ordered Sc0.5In0.5N [R-3m]; DFT-r2SCAN; ΔE_f -1.05 eV/atom
SrC2N2S2 [C2/c]; DFT-PBEsol; unit-cell edge length a 9.924 Å; b 6.518 Å; lattice parameter c 8.010 Å [experiment: a = 9.855, b = 6.629, c = 8.196 Å (diffraction, on the paper's own axes)]
Mo (molybdenum), (001) slab, about 8 Å thick, with niobium in place of the outermost molybdenum; DFT-PBEsol; average DOS within approximately ±0.2 eV of the Fermi level 1.105 states/eV per atom
breithauptite (nickel monoantimonide) [P63/mmc], (11-20) facet, slab thickness = 3.9 Å; DFT-PBEsol; E_vac − E_F 4.32 eV